DFT results

At the r2SCAN+D3(BJ) level, COS (space group #160) shows a bulk modulus of 7 GPa.
At the SCAN level, Ag<sub>2</sub>CuIn (space group #156) shows a volume of 17.1 Å³/atom.
At the r2SCAN level, Ti<sub>3</sub>Ni<sub>4</sub> (space group #139) shows a volume of 12.9 Å³/atom. In experiments on Ti3Ni4 (R-3), the volume is 13.23 Å³/atom (diffraction).
At the PBEsol level, TiOsFeAl (space group #216) (under biaxial strain of +3.6% in the (001) plane) shows an orbital moment of the most magnetic element of 0.076 μB, an energy relative to the unstrained cell of 34.43 meV/atom and a mean in-plane stress, positive in tension of 11.67 GPa.